Computed values

crystal	symmetry	system	experiment	theory	result
Ruddlesden-Popper barium orthoplumbate	I4/mmm	-	-	r2SCAN+rVV10	modulus of rigidity 49 GPa; elastic modulus 126 GPa
ZrGe<sub>2</sub> (zirconium digermanide)	Cmcm	-	-	r2SCAN meta-GGA	density 7.17 g/cm3; energy relative to competing phases -43 meV atom⁻¹; cohesive energy of the solid 5.11 eV per atom; density of states at the Fermi energy 0.26 per eV per atom
Ca<sub>2</sub>Pt<sub>12</sub>Si<sub>7</sub>	P-3	-	-	r2SCAN meta-GGA	compression modulus 190 GPa
Ca<sub>3</sub>SbP	Pm-3m	-	-	derived from diffusion Monte Carlo on cohesion (with LDA's fixed nodes) and from the RPA on formation and cohesion (on r2SCAN's orbitals)	amount by which the random phase approximation underestimates the cohesive energy 0.19 eV per atom
Ca<sub>2</sub>Ti<sub>3</sub>O<sub>8</sub>	C2/m	-	-	GW (G0W0@r2SCAN)	calculated band gap E<sub>g</sub> 4.89 eV
monoclinic aluminum niobate	C2/m	-	-	AFQMC on the volume (against r2SCAN)	AFQMC volume correction -0.3 %
Rb<sub>3</sub>HTe	Pm-3m	-	-	r2SCAN+rVV10	density 3.75 g/cm3; energy relative to competing phases -31 meV atom⁻¹; cohesive energy of the solid 2.33 eV per atom
Hf<sub>2</sub>ZrN<sub>4</sub>	Pnma	(302) slab	-	r2SCAN+rVV10	work function 4.22 eV
V<sub>2</sub>Cr<sub>2</sub>C<sub>3</sub>	Cmcm	-	-	r2SCAN meta-GGA	compression modulus 249 GPa
Ag2InAlTe4	I-4	-	-	r2SCAN+rVV10	E<sub>form</sub> -0.36 eV per atom
Ba3Ti2O6	I4/mmm	-	-	r2SCAN meta-GGA	average volume per atom 15.7 A^3/atom
BaSb<sub>2</sub>O<sub>6</sub> (barium antimonate)	P-31m	-	volume 15.59 Å³/atom (294 K, diffraction)	r2SCAN meta-GGA	average volume per atom 15.8 A^3/atom
BaCd	Pm-3m	-	-	revTPSS	net spin moment 0.00 μB per atom
TaPd	P4/nmm	-	-	r2SCAN meta-GGA	density 14.56 g/cm3; energy relative to competing phases -10 meV atom⁻¹; cohesive energy of the solid 6.40 eV per atom; density of states at the Fermi energy 0.48 per eV per atom
TiPd<sub>2</sub>	I4/mmm	-	-	r2SCAN meta-GGA	density 9.48 g/cm3; energy relative to competing phases -6 meV atom⁻¹; cohesive energy of the solid 4.94 eV per atom; density of states at the Fermi energy 0.65 per eV per atom
Sc<sub>2</sub>Pt<sub>6</sub>B	R-3m	-	-	r2SCAN meta-GGA	modulus of rigidity 29 GPa; elastic modulus 82 GPa